| compound | symmetry | system | theory | remark | result | expt. |
|---|---|---|---|---|---|---|
| HgRbCsGeSe4 | I222, #23 | - | SCAN+rVV10 | - | mean atomic volume 30.7 Å³ per atom | - |
| Sr3Ca5N4F4 | Cm | - | LDA | - | formation energy per atom -2.47 eV/atom | - |
| Pt2MoW | Pmm2, #25 | - | PBEsol | - | ρ(300 K) 20.0 uOhm cm | - |
| AlMg2LiSe4 | I-4, #82 | - | r2SCAN | - | static εr 6.8 | - |
| Al5P2As3 | I-4m2, #119 | - | PBEsol | - | n∞ (orientational average) 3.012 | - |
| GaB4P4Sb | I-4, #82 | - | r2SCAN | - | vt (polycrystal) 5.356 km s⁻¹; θD from elastic constants 722.8 K | - |
| Pt2Mo-type Ni2Mo | Immm, #71 | (001) plane strained biaxially by -1.5% | r²SCAN+rVV10 | - | mean atomic volume 11.7 Å³ per atom | - |
| Ru2Ge | P-62m, #189 | - | PET-OMAD-S (machine-learned potential) | - | formation energy per atom 0.04 eV/atom | - |
| MgCdO2 | R3m | - | PBEsol | - | bulk elastic modulus 108 GPa | - |
| Li3ClI2 | Imm2 | - | WC | - | formation energy per atom -1.69 eV/atom | - |
| zinc-blende HgSe | F-43m | -1.5% uniaxial strain along [111], other dimensions held | PBEsol+D3(BJ) | without LO-TO splitting | highest Γ-point phonon frequency 142 1/cm | unstrained HgSe (F-43m): highest zone-centre phonon 133 cm⁻¹ (90 K, Raman scattering) |
| MnFe2ZnN | P4/mmm | - | r2SCAN | without LO-TO splitting | highest Γ-point phonon frequency 718 1/cm | - |
| Ir2Ti2Ca | I4/mmm, #139 | - | HSE12s | - | mean atomic volume 19.2 Å³ per atom | - |
| Zr2CuN | R-3m, #166 | - | HSE06 | - | calculated electronic band gap 0.00 eV | - |
| LiZrHf2N | P4/mmm, #123 | - | PBEsol | - | formation energy per atom -0.61 eV/atom | - |
| In5As4Sb | I-4 | - | HSE06 | - | calculated electronic band gap 0.31 eV | - |
| SnCd4Te5 | Immm, #71 | cell parameters taken from Pb4SnTe5 | r2SCAN | - | average nearest-neighbour interatomic distance 3.189 angstrom; ⟨d⟩ from the Cd site to its 6 NNs 3.248 angstrom | - |
| GaAlSb2 | P-4m2 | - | HSE06 | doubtful: it includes the strain energy of another functional's geometry | formation energy per atom -0.26 eV/atom | - |
| GaAgBe2Se4 | I-42m, #121 | - | PBEsol | - | conduction-band effective mass 0.17 mₑ | - |
| InNb4B2P | P-6m2, #187 | - | PBEsol | - | density of states N(E) averaged over approximately EF ± 0.2 eV 0.238 states/eV per atom; shear modulus (VRH average) 109.4 GPa; Hill Young's modulus EH 272.5 GPa; elastic constant C11 295.7 GPa; elastic constant C12 117.4 GPa; elastic constant C13 117.5 GPa | - |
| MoI3 | C2/m | - | vdW-DF-cx | - | calculated electronic band gap 0.99 eV | - |
| Lu2NO | R-3m | - | r2SCAN | - | mean atomic volume 12.9 Å³ per atom | - |
| AgRhCuSi | F-43m | - | PBEsol | - | elastic constant C44 69.04 GPa; isotropically averaged Drude plasma energy 7.215 eV; direction-averaged ρλ 7.493 10⁻¹⁶ Ω m²; polycrystalline Poisson's ratio ν (Hill average) 0.430 | - |
| Pd2ZrO6 | P-31m, #162 | under uniaxial strain of -0.5% in the [1-100] direction | r2SCAN | - | total energy per atom referenced to zero strain 0.191 meV atom⁻¹; σ (uniaxial, tension positive) -1.082 GPa | - |